## tetragonal perovskite BaO₃Ti
GW (G0W0@PBE) results
theoretical band gap: 3.30 eV
observed: band gap 3.3 eV (perovskite, approximate)

## orthorhombic HfO₈Sn₃ (Cmmm), at 3 GPa
HSE06@PBE results
theoretical band gap: 2.57 eV

## orthorhombic BiCrO₄ (Cmcm)
PBEsol results
theoretical band gap: 0.00 eV

## tetragonal In₂LuO₆Sc (I4̄2m)
SCAN results
theoretical band gap: 2.17 eV

## monoclinic Ba₂F₁₂GePb (C2/m), -4.5% uniaxial strain along [010]
HSE06@PBE results
theoretical band gap: 5.53 eV

## cubic Au₃Ge (Fm3̄m)
LDA results
theoretical band gap: 0.00 eV

## hexagonal BiBrPbZn (P6̄m2)
rev-vdW-DF2 results
theoretical band gap: 0.00 eV

## ordered Cd₀.₅Mg₀.₅Cl₂, atomically thin sheet, +1.6% biaxial strain in its plane
HSE06 results
theoretical band gap: 5.56 eV

## tetragonal MnO₃P (P4mm)
rev-vdW-DF2 results
remark: not the ground state
theoretical band gap: 0.00 eV

## delta2-MoN, +2.25% biaxial strain in the (11-20) plane
WC results
theoretical band gap: 0.00 eV
observed: unstrained MoN (hexagonal, ordered, P63mc): band gap 0 eV (a metal, no gap)

## tetragonal F₂Sn (P4₂/mnm)
PBE0@PBE results
theoretical band gap: 4.20 eV

## hexagonal HfN (P6̄m2), at 5 GPa
PBE results
theoretical band gap: 0.00 eV
observed: HfN (Fm-3m) at ambient pressure: band gap 0 eV (a metal, no gap)

## tetragonal Ba₂O₆TiZr (P4mm), +1% uniaxial strain along [100]
LDA results
theoretical band gap: 2.41 eV
observed: unstrained Ba2O6TiZr (alloy, Pm-3m): band gap 3.3 eV (diffuse reflectance)

## monoclinic Al₂GaInS₆ (Cm)
r2SCAN results
theoretical band gap: 1.49 eV

## monoclinic AlGaIn₂N₄ (Cm), +2.25% uniaxial strain along [100], other dimensions held
HSE06@PBE results
theoretical band gap: 1.59 eV

## Pb2HgGa2O6 (R-3m)
HSE06@PBE results
theoretical band gap: 2.94 eV

## wurtzite AlP (P63mc)
PBEsol results
theoretical band gap: 1.82 eV
observed: AlP (F-43m): band gap 2.45 eV (300 K, indirect absorption edge)

## monoclinic ordered Zr₀.₅Ti₀.₅N (C2/m)
MS2 results
theoretical band gap: 0.00 eV

## cubic antiperovskite Ca₃OSn, +2.25% uniaxial strain along [001], other dimensions held
PBE results
theoretical band gap: 0.00 eV

## orthorhombic HfO₈SiSn₂ (Pmmm), +2% biaxial strain in the (001) plane, other dimensions held
HSE06@PBE results
theoretical band gap: 3.14 eV

## Se₂W, atomically thin sheet, +2% biaxial strain in its plane
PBE results
theoretical band gap: 1.44 eV

## Ge2SiN4 (I-42d), -2.25% biaxial strain in the (100) plane, other dimensions held
r2SCAN results
theoretical band gap: 3.56 eV

## cubic perovskite BaO₃Zr, +2% uniaxial strain along [111], other dimensions held
HSE06@PBE results
theoretical band gap: 4.93 eV
observed: unstrained BaO3Zr (cubic perovskite, Pm-3m): band gap 5.3 eV

## Cu2FeSnSe4 (I-42m), +1.5% biaxial strain in the (001) plane
PBEsol results
theoretical band gap: 0.00 eV
observed: Cu2FeSnSe4 (stannite, I-42m): optical gap 1.18 eV (approximate, film grown at 400 C, UV-visible spectrophotometry)

## orthorhombic Co₂FeGa (Cmmm), +3% biaxial strain in the (001) plane
PBEsol results
theoretical band gap: 0.00 eV
observed: unstrained Co2FeGa (Fm-3m): band gap 0 eV (metallic, no gap)

## I₂Mg, atomically thin sheet
HSE06@PBE results
theoretical band gap: 4.61 eV

## rhombohedral ordered AlP₀.₅As₀.₅ (R3m), +3.6% shear strain between [0001] and [1-100]
HSE06@PBE results
theoretical band gap: 1.92 eV

## tetragonal CsNaTe (P4/nmm), on the lattice of CsNaSe
r2SCAN results
theoretical band gap: 2.61 eV

## Ge4S7Se (P3m1), +3% biaxial strain in the (0001) plane, other dimensions held
PBE+D2 results
remark: doubtful: the gap is so narrow that the bands may be crossed or inverted
theoretical band gap: 0.09 eV

## tetragonal ordered Sn₀.₁Si₀.₉ (I4̄m2)
PBEsol results
theoretical band gap: 0.17 eV

## tetragonal CuLiNiTi (P4mm)
AM05 results
theoretical band gap: 0.00 eV

## 1T-Se₂Sn
vdW-DF results
theoretical band gap: 0.48 eV
observed: band gap 1.0 eV (1T layered hexagonal (trigonal), optical absorption)